Computed values

formula & measured & method & cell volume per atom [A^3/atom] \\
\hline
rock-salt magnesium telluride & MgTe (P63mc): volume = 33.00 Å³/atom (diffraction) & PBEsol & 26 \\